DFT results

1. Ba2Pd4Sb3Sc (C222), barium-site rubidium (RbBa), 1/6 substitution: HSE06 electronic DOS in a window of about ±0.4 eV centered on the Fermi energy 0.419 states/eV per atom
2. Cl3SnTl (P-1), tin-site bismuth (BiSn), 1/6 substitution: rVV10 calculated largest spacing between adjacent energy levels near the Fermi level 1.518 eV, calculated HOMO-LUMO energy gap ΔEHL 0.339 eV
3. M-type LuTaO4 (C2/c): SevenNet-l3i5 (machine-learned potential) heat of formation -3.28 eV per atom
4. Ca3Al3Si2NbO14 (P321): RS-DDH calculated largest spacing between adjacent energy levels near the Fermi level 7.052 eV, calculated HOMO-LUMO energy gap ΔEHL 7.052 eV
5. double perovskite BiLuO6Sr2, (010) facet, 8.9 Å thick film: optB88-vdW calculated smallest direct gap 0.943 eV
6. C5Zr6 (C2/m), (110) facet, 14.2 Å thick film: PBEsol specific surface energy 2.59 J/m2
7. Na2O3U (C2/m), (010) facet, 10.2 Å thick film: PBEsol specific surface energy 1.15 J/m2
8. Ge2Ni3Zr (P63/mmc), (10-10) facet, 6.8 Å thick film: LDA WF 4.73 eV
9. Ag5O4PSe (P4/nmm), phosphorus-site tin (SnP), 1/4 substitution: r2SCAN+D3(BJ)-ATM calculated largest spacing between adjacent energy levels near the Fermi level 0.479 eV, calculated HOMO-LUMO energy gap ΔEHL 0.000 eV
10. Al3Ca2Pt (R-3m), neutral interstitial carbon (C_{i}), 24-atom supercell: PBEsol electronic DOS in a window of about ±0.4 eV centered on the Fermi energy 0.451 states/eV per atom
11. Hf3S2Se8Zr2 (Cm), two-dimensional structure, 1 monolayer: r2SCAN+rVV10 directionally averaged hole effective mass (harmonic mean) 0.205 m_e
12. CrGaNi14 (P4/mmm), neutral vacancy on the nickel sublattice (VNi) (site 1 of 5), 32-atom host supercell, chemical potentials taken from the elemental phases: r2SCAN ΔEf 1.48 eV
13. Ag9Al2Sn (P4/mmm), aluminum-site gallium (GaAl), 1/4 substitution: LDA electronic DOS in a window of about ±0.4 eV centered on the Fermi energy 0.297 states/eV per atom
14. AlPb2Ti5 (I4/mcm), (101) facet, 4.6 Å thick film: r2SCAN+SOC electronic DOS in a window of about ±0.2 eV centered on the Fermi energy 1.290 states/eV per atom
15. NSnY2 (P63/mmc), (11-20) facet, 8.7 Å thick film: r2SCAN+SOC (remark: doubtful: it includes the strain energy of another functional's geometry) specific surface energy 1.20 J/m2
16. CsVMo2O8 (P-3m1): PBEsol mean atomic volume 18.5 Å3/atom; vs measured: volume = 18.45 Å³/atom (diffraction)